Within HSEsol, CdCl2-type nickel(II) iodide is found to have a calculated minimum direct energy gap of 2.36 eV. When NiI2 (P-3m1) is measured, the band gap is 1.65 eV (film, 1 layer, 5 K, scanning tunnelling spectroscopy).
La2ZrS5 (Pnma, No. 62) (on the r2SCAN structure) was studied in DD-RSH-CAM with spin-orbit coupling, where its calculated minimum direct energy gap equals 1.94 eV.